Simulation summary

We ran HSE06 on zinc selenide and found that its calculated band gap is 2.4 eV. Experiment gives ZnSe (F-43m) a band gap of 2.71 eV (direct).

When AgCuHgZnI6 [C2, #5] is calculated with DD-r2SCANH with spin-orbit coupling, the calculated band gap is 2.4 eV.

We ran G0W0 with spin-orbit coupling on 1T-hafnium diselenide [P-3m1, #164] and found that its calculated band gap is 1.1 eV. Measurements on it find a band gap of 1.1 eV.

We ran r2SCAN on OsRh3Be16Al4 [P3m1, #156] and found that its calculated band gap is 0.0 eV.

We ran HSE06 on K4Sr3Bi(CO3)4SF3 [Pmm2, #25] and found that its calculated band gap is 2.8 eV.

We ran HSE06 on HgCd3SnTe6 [Cc, #9] and found that its calculated band gap is 0.6 eV.

When Ti2CoCu [Fm-3m] is calculated with r2SCAN, the calculated band gap is 0.0 eV.

We ran HSE06 on ScRu2Sb [Fm-3m] and found that its calculated band gap is 0.2 eV.

When PdPt7S8 [P-4] is calculated with HSE06, the calculated band gap is 1.1 eV.

When gallium vanadate [Cc, #9] is calculated with HSE06, the calculated band gap is 5.0 eV.

We ran r2SCAN on MgAgGa [Pnma, #62] and found that its calculated band gap is 0.0 eV.

We ran rev-vdW-DF2 on HgCl2 [Cmce] and found that its calculated band gap is 2.7 eV. In the lab, HgCl2 (Pnma) shows a band gap of 4.4 eV.

We ran HSE06 on ordered Mg0.5Zn0.5Te [I-42d, #122] and found that its calculated band gap is 2.8 eV.

We ran r2SCAN on IrPO4 [Imma] and found that its calculated band gap is 1.9 eV.

When Li2Be2SiS5 [P1, #1] is calculated with HSE06, the calculated band gap is 4.0 eV.

When DyBiO2Cl2 [Pmma, #51] is calculated with HSE06 (remark: 4f levels left out), the calculated band gap is 4.8 eV.

When LiAgIn2Te4 [I-4, #82] is calculated with HSE06, the calculated band gap is 1.6 eV.

We ran HSE06 on Y2AgInTe4 [R3m, #160] and found that its calculated band gap is 0.8 eV.

We ran HSE06 on Pt2SnO6 [Pm, #6] and found that its calculated band gap is 3.0 eV.

We ran HSE06 on Te3O8 [C2] and found that its calculated band gap is 2.7 eV.

When Sr4HfN4 [P-1, #2] is calculated with HSE06, the calculated band gap is 1.8 eV.

When Be3AlPSe3 [Pmc2_1, #26] is calculated with DD-RSH-CAM with spin-orbit coupling, the calculated band gap is 3.8 eV.

We ran r2SCANh on Na2InIrS4 [R-3m] and found that its calculated band gap is 2.2 eV.

We ran r2SCANh on HfZrO [Cmmm, #65] and found that its calculated band gap is 0.0 eV.

When mercury titanate [R-3, #148] is calculated with r2SCANh, the calculated band gap is 2.8 eV.

When BaMgPt2O6 [P-31m, #162] is calculated with HSE06, the calculated band gap is 4.0 eV.

When SnGe2O6 [P4_2/mnm, #136] is calculated with DD-r2SCANH with spin-orbit coupling, the calculated band gap is 4.4 eV.

We ran r2SCAN+rVV10 on AcBi2 [C2/m] and found that its calculated band gap is 0.0 eV.

When AlP [P42/mnm] is calculated with HSE06, the calculated band gap is 2.5 eV. When AlP (F-43m) is measured, the band gap is 2.5 eV (300 K).

We ran HSE06 on ruthenium tetraphosphide [C2/c, #15] and found that its calculated band gap is 1.9 eV. Experiment gives RuP4 (r, CdP4 type, P21/c) a band gap of 0.38 eV (powder, 300 to 500 K, thermal gap, twice the resistivity activation energy, resistivity vs temperature).

We ran HSE06 on sodium tungstate [Fd-3m, #227] and found that its calculated band gap is 6.8 eV.

We ran B3LYP on NaScTi7O16 [Pmm2, #25] and found that its calculated band gap is 4.8 eV.